DFT results

DFT-PBEsol run on orthorhombic Ir₂VTaO₈ (space group #71), (001)-plane biaxial strain: +1% finished: magnetic moment = 0.07 μB per atom
DFT-PBEsol run on PtNi3O6 (space group R3), +2% biaxial strain in the (0001) plane finished: magnetic moment = 0.00 μB per atom
DFT-PBEsol run on monoclinic NiSr₂BaS₄ (space group #15) (remark: not the ground state) finished: magnetic moment = 0.25 μB per atom
OFR2 run on L10 PtCo (space group #123) finished: magnetic moment = 1.13 μB per atom; vs lab value: net moment = 1.2 μB/atom
HSEsol run on tetragonal NiMgO₂ (space group #141) (remark: not the ground state) finished: magnetic moment = 0.50 μB per atom
DFT (LDA) run on tetragonal Ir₃Fe (space group #123), (110)-plane biaxial strain: +3.6% finished: magnetic moment = 0.00 μB per atom
HSEsol run on Fe8Co2InSn (space group I4/mmm) finished: magnetic moment = 2.27 μB per atom
DFT (r2SCAN) run on Fe2PtPd (space group P4/mmm), +0.8% biaxial strain in the (001) plane finished: magnetic moment = 1.78 μB per atom